Calculated properties

With PBE, we obtain for a (010) slab of Ge3Si2C (space group Cm) (7.2 Å slab) (remark: doubtful: it includes the strain energy of another functional's geometry) a surface energy of 0.94 J m⁻². With LDA, we obtain for ScLaBiFeO6 (space group R3) (remark: not the ground state; doubtful) an orientationally averaged effective hole mass (harmonic average) of 3.693 m₀. Calculations on vanadium incorporated on the titanium sublattice in SrTiO3 (space group Cm) (doped with 25% vanadium and biaxially strained by +0.75% in the (11-20) plane) with PBE (remark: doubtful) yield a largest local spin magnetic moment μ_spin of 0.822 μ_B. With PET-OMAD-S (machine-learned potential), we obtain for a (10-10) slab of ZrN (space group P63/mmc) (11.0 Å slab) a surface energy of 1.72 J m⁻². With PBE, we obtain for zinc-blende SiGe (remark: doubtful: it includes the strain energy of another functional's geometry) a ΔE_mix vs. Fd-3m Si and Fd-3m Ge of 23.20 meV/atom. With TPSS, we obtain for Sc2AlIn3N6 (space group P2/m) an average electron effective mass of 0.13 m₀. With PBEsol, we obtain for Ba2CaPbTi4O12 (space group I4mm) an average volume per atom of 12.3 Å^3/atom. Calculations on layered hexagonal AlN (space group P63/mmc) with RPBE (remark: doubtful: it includes the strain energy of another functional's geometry) yield a formation energy per atom of -1.06 eV atom⁻¹. When AlN (P63mc) is measured, the formation enthalpy is -318 kJ/mol (298 K, Kubaschewski thermochemical tables). Calculations on rock-salt LiCl with revPBE yield a theoretical E_gap of 6.75 eV. In the lab, LiCl (Fm-3m) shows a band gap of 9.4 eV (NaCl structure). With PBE, we obtain for CdTeMoO6 (space group P-421m) (remark: doubtful: it includes the strain energy of another functional's geometry) a formation energy per atom of -1.39 eV atom⁻¹. With PBE, we obtain for the (0001) surface of α-quartz GeO2 (space group P3221) (7.6 Å film) (remark: doubtful: it includes the strain energy of another functional's geometry) a surface energy of 0.93 J m⁻². Calculations on Ni3Sn-type LaAl3 (space group P63/mmc) with PBEsol yield a formation energy per atom of -0.44 eV atom⁻¹. Measurements on it find a formation enthalpy of -176 kJ/mol (powder, direct calorimetry).